At the GFN1-xTB (tight binding) level, tetragonal AlB$_3$N$_4$ (P-4m2) (+1.5% uniaxial strain along [110]) shows an average volume per atom of 7 A^3/atom.
According to r²SCAN, tetragonal K$_2$AuCl$_4$ (P4/mmm) has a mass per unit volume of 3.344 g/cm³, a mean NN distance of 2.667 Å, a cell parameter a of 7.147 Å, a length of lattice vector c of 4.053 Å and an avg. NN distance (Cl) of 2.437 Å.
At the optPBE-vdW level, trigonal RbSnInBr$_6$ (P312) shows a directional harmonic mean hole mass ⟨1/m$_h$*⟩⁻¹ of 3.014 m_0 and a highest Γ-point phonon frequency of the simulation cell of 166.2 1/cm.
At the PET-OMat-S (machine-learned potential) level, In2Ga2N3As (Cm) shows a heat of formation of 0.0 eV/atom.
At the PBEsol level, PdPt3Zn4 (P4/mmm) (on the lattice of PdAu3Zn4) (remark: without LO-TO splitting) shows a top zone-centre optical mode of 176 1/cm.
At the TPSSh level, Lu2C3N6 (R32) shows a calculated band gap E$_g$ of 4.6 eV.
According to r²SCAN, MgGa2O3Se (P1) has a mass per unit volume of 4.473 g/cm³, a mean NN distance of 1.947 Å, a cell parameter a of 4.683 Å, a lattice parameter b of 5.145 Å, a length of lattice vector c of 5.321 Å and an avg. NN distance at the O site (3 neighbors) of 1.905 Å.
At the r²SCAN level, cubic HfZr$_3$O (Pm-3m) shows a room-temperature resistivity of 23 uOhm cm.
At the MACE-MPA-0 (machine-learned potential) level, Al4P3As (R-3m) shows a C44 of 50.23 GPa, a Hill-averaged Poisson ratio of 0.290, a polycrystalline P-wave velocity of 6.731 km/s, a shear sound speed (polycrystalline) of 3.659 km/s and a Debye temperature derived from elastic moduli of 475.3 K.
According to PBEsol, tetragonal Li$_2$GaBO$_4$ (I-4) has an incompressibility of 120 GPa.
At the PET-OMat-S (machine-learned potential) level, tetragonal V$_2$Ru$_3$ (I4/mmm) (remark: without LO-TO splitting) shows a top zone-centre optical mode of 304 1/cm.
According to r²SCAN, NaBrCl2 (R-3m) (remark: doubtful: it relaxed to a cell whose proportions differ from the given one's by over 8%) has a lowest optical phonon frequency at Γ (imaginary shown as negative) of -76.60 1/cm, a mean electronic dielectric constant ε$_∞$ of 3.319, a static refractive index n(0) averaged over directions of 1.822 and a refractive index difference n$_e$ − n$_o$ of 0.661.
At the rev-vdW-DF2 level, tetragonal Rb$_2$CdF$_2$I$_2$ (I4/mmm) (-1.5% biaxial strain in the (001) plane) shows an average volume per atom of 28 A^3/atom.
According to HSE06, wurtzite ZnO (P63mc) (+1.2% biaxial strain in the (10-10) plane) (remark: without LO-TO splitting) has a top zone-centre optical mode of 542 1/cm. When ZnO (P63mc) is measured, the highest zone-centre phonon is 552 cm⁻¹ (the silent B1 mode, at 10 K, by inelastic neutron scattering, on a single crystal).
At the r²SCAN level, monoclinic ordered Mg$_{0.25}$Cd$_{0.25}$Zn$_{0.5}$Te$_{0.5}$S$_{0.5}$ (Cm) shows a mean separation ⟨d⟩ between sulfur and its 4 closest neighbors of 2.444 Å and a mean separation ⟨d⟩ between tellurium and its 4 closest neighbors of 2.722 Å.
According to r²SCAN, Sc3RuAg2 (P4/mmm) (-1% uniaxial strain along [001]) has a lowest optical phonon frequency at Γ (imaginary shown as negative) of 76.74 1/cm.